First-principles data

At the PET-OMat-S (machine-learned potential) level, Ru$_3$O$_4$ (Fd$\bar{3}$m) (remark: without LO-TO splitting) shows a top zone-centre optical mode of 532 1/cm. At the PET-OMAD-S+D3(BJ) (machine-learned potential) level, In$_4$SeS$_3$ (P3m1) (remark: without LO-TO splitting) shows a top zone-centre optical mode of 295 1/cm. At the PBEsol level, Zn$_3$MgO$_4$ (Pmm2) (ε$_{biax}$ = -2% in the (001) plane) (remark: without LO-TO splitting) shows a top zone-centre optical mode of 560 1/cm. According to GFN1-xTB (tight binding), Al4P2AsSb (P-42m) (-3.6% uniaxial strain along [110], other dimensions held) (remark: without LO-TO splitting) has a top zone-centre optical mode of 428 1/cm. At the MACE-MPA-0+D3(BJ) (machine-learned potential) level, AlInAsSb (Pmm2) (remark: without LO-TO splitting) shows a top zone-centre optical mode of 316 1/cm. According to LDA, TaScO$_4$ (I$\bar{4}$m2) (remark: without LO-TO splitting) has a top zone-centre optical mode of 688 1/cm. At the CHGNet 0.3.0 (machine-learned potential) level, NaO$_4$I (I4$_1$/a) (+1.2% strain applied along the [110] axis) (remark: without LO-TO splitting) shows a top zone-centre optical mode of 759 1/cm. When unstrained NaO4I (I41/a) is measured, the highest zone-centre phonon is 847.3 cm⁻¹ (powder, 293 K, Raman). According to MACE-MPA-0 (machine-learned potential), Ba1 Ca1 O6 Ti2 (R3m) (remark: without LO-TO splitting) has a top zone-centre optical mode of 799 1/cm. At the PBEsol level, a sheet of HfSSe (-0.5% biaxial strain in its plane) (remark: without LO-TO splitting) shows a top zone-centre optical mode of 313 1/cm. According to PET-OMAD-S (machine-learned potential), cubic HgF$_2$ (remark: without LO-TO splitting) has a top zone-centre optical mode of 230 1/cm. According to PET-MAD-S 1.6 (machine-learned potential), HgNaAsS$_3$ (Cc) (remark: without LO-TO splitting) has a top zone-centre optical mode of 362 1/cm. According to PBE, SnSiC$_2$ (R3m) (remark: without LO-TO splitting) has a top zone-centre optical mode of 863 1/cm. At the PET-OMat-S (machine-learned potential) level, Sn$_8$AuAg (C222) (remark: without LO-TO splitting) shows a top zone-centre optical mode of 132 1/cm. At the PBEsol level, Al$_3$Ga$_3$As$_5$Sb (P3m1) (ε$_{biax}$ = -2% in the (0001) plane) (remark: without LO-TO splitting) shows a top zone-centre optical mode of 376 1/cm. According to PET-OMAD-S (machine-learned potential), Ga$_2$CaAs$_2$ (R$\bar{3}$m) (-1% strain applied along the [11$\bar{2}$0] axis) (remark: without LO-TO splitting) has a top zone-centre optical mode of 272 1/cm. According to PET-OMat-S (machine-learned potential), Pb2FeNbO6 (Pmm2) (remark: without LO-TO splitting) has a top zone-centre optical mode of 777 1/cm. According to SevenNet-0 (machine-learned potential), Hf2TaNbN4 (Pmm2) (remark: without LO-TO splitting) has a top zone-centre optical mode of 609 1/cm. At the PET-OMat-S (machine-learned potential) level, hcp Y (remark: without LO-TO splitting) shows a top zone-centre optical mode of 141 1/cm. According to PET-OMAD-S (machine-learned potential), Al$_2$NP (P$\bar{4}$m2) (remark: without LO-TO splitting) has a top zone-centre optical mode of 534 1/cm. At the RPBE level, Ag$_2$S (Cmcm) (ε$_{biax}$ = -0.5% in the (001) plane) (remark: without LO-TO splitting) shows a top zone-centre optical mode of 282 1/cm. According to PBEsol, TiZrPb$_2$O$_6$ (P4mm) (under biaxial strain of -3% in the (100) plane, other dimensions fixed) (remark: without LO-TO splitting) has a top zone-centre optical mode of 827 1/cm. According to PET-OMAD-S (machine-learned potential), Nb$_2$WV$_2$C$_5$ (R$\bar{3}$m) (remark: without LO-TO splitting) has a top zone-centre optical mode of 694 1/cm. At the PBEsol level, a sheet of NbO2 (-0.8% uniaxial strain along a shortest lattice vector) (remark: without LO-TO splitting) shows a top zone-centre optical mode of 699 1/cm. According to MACE-MPA-0 (machine-learned potential), Ge$_2$Si$_3$C$_3$Sn$_2$ (R3m) (remark: without LO-TO splitting) has a top zone-centre optical mode of 665 1/cm.